Simulation summary

Task: estimate the GW (G0W0 from PBE) result for griceite (LiF).
Answer: computed band gap E$_g$ 13.5 eV
Measurements on it find a band gap of 14.2 eV.

Q: What does DFT-PBE give for Zn$_4$SeS$_3$ (P$\bar{4}$3m, No. 215)?
A: The computed band gap E$_g$ is 1.7 eV.

Q: What does DFT-PBEsol give for layered LiRhO$_2$ (under biaxial strain of -2% in the (0001) plane)?
A: The bulk modulus B$_0$ is 143 GPa.

Q: What does DFT-PBEsol give for Ti2AlN (P63/mmc)?
A: The phonon resistivity ρ$_{ph}$ perpendicular to c at T = 300 K is 16.47 μΩ cm, the phonon-limited resistivity along the c axis at 300 K is 22.41 μΩ cm, the electron-phonon coupling constant λ is 0.266 and the mean free path of electrons at 300 K is 8.706 nm.
Experimentally, it has a resistivity of 39 μΩ cm (295 K) and a resistivity of 34.3 μΩ cm (211 MAX phase, 300 K, sample b, residual resistivity ratio 2.8).

Q: What does BLYP give for Nb$_2$C (niobium carbide) (P$\bar{3}$m1, No. 164)?
A: The density of states N(E) averaged over approximately E$_F$ ± 0.2 eV is 0.490 states/eV per atom.

Q: What does PET-OMAD-S (machine-learned potential) give for 2H-Si?
A: The S-wave velocity of the polycrystalline material is 4.625 km/s and the Debye temperature (elastic) is 563.3 K.
When Si (Fd-3m) is measured, the transverse speed of sound is 5.5 km/s. When Si (phase not stated) is measured, the Debye temperature is 625 K (100 to 300 K, calorimetric, chosen to fit specific heat at 100-300 K).

Q: What does DFT-PBE give for Zr3Sc (Pm-3m) (remark: doubtful: it includes the strain energy of another functional's geometry)?
A: The formation energy per atom is 0.0 eV/atom.

Q: What does HSE06@PBE give for LiC (Immm) (at 4 GPa)?
A: The computed band gap E$_g$ is 4.4 eV.

Q: What does DFT-PBEsol give for ScInN$_2$ (scandium indium nitride) (R3m, No. 160) (under biaxial strain of +1.6% in the (0001) plane)?
A: The cell volume per atom is 15 Å3/atom.

Q: What does DFT (LDA) give for Be3CdTe4 (P-43m)?
A: The energy relative to the composition-weighted average of CdTe and BeTe in their F$\bar{4}$3m forms is 59.31 meV atom⁻¹.

Q: What does rev-vdW-DF2 give for 2H graphite (C) (at 4 GPa)?
A: The isotropic shear modulus μ (Hill approximation) is 134.9 GPa, the isotropic Young's modulus in the Voigt–Reuss–Hill (VRH) scheme is 328.6 GPa, the elastic constant C$_{11}$ is 1163 GPa, the elastic constant C$_{12}$ is 209.7 GPa, the elastic constant C$_{13}$ is -2.80 GPa and the elastic constant C$_{33}$ is 85.19 GPa.
In experiments on C (graphite, P63/mmc) at ambient pressure, the shear modulus is 9.7 GPa (polycrystal, 298 K, isotropic graphite, extrapolated to zero porosity), the Young's modulus is 1000 GPa (single crystal, whisker, tensile along whisker axis), the C11 is 1109 GPa, the C12 is 180 GPa (single crystal, 293 K), the C13 is 15 GPa (single crystal, 293 K) and the C33 is 37.1 GPa (neutron).

Q: What does PBE+D3(BJ) give for zinc-blende InP (-1% strain applied along the [111] axis)?
A: The cell volume per atom is 25 Å3/atom.
Experimentally, unstrained InP (F-43m) has a volume of 25.27 Å³/atom (diffraction).

Task: estimate the DFT-r2SCAN result for TiC$_2$ (titanium carbide) (P6/mmm, No. 191).
Answer: formation energy per atom 0.4 eV/atom

Task: estimate the GW (G0W0 from PBEsol) result for CaMg$_2$Bi$_2$ intermetallic (P$\bar{3}$m1, No. 164) (at 2 GPa).
Answer: computed band gap E$_g$ 1.1 eV

Q: What does DFT-PBEsol give for BeCuS$_2$ (beryllium copper sulfide) (P$\bar{4}$m2, No. 115)?
A: The Debye temperature (elastic) is 418.2 K.

Q: What does DFT-r2SCAN give for half-Heusler HfPdSn?
A: The computed minimum direct energy gap is 1.563 eV.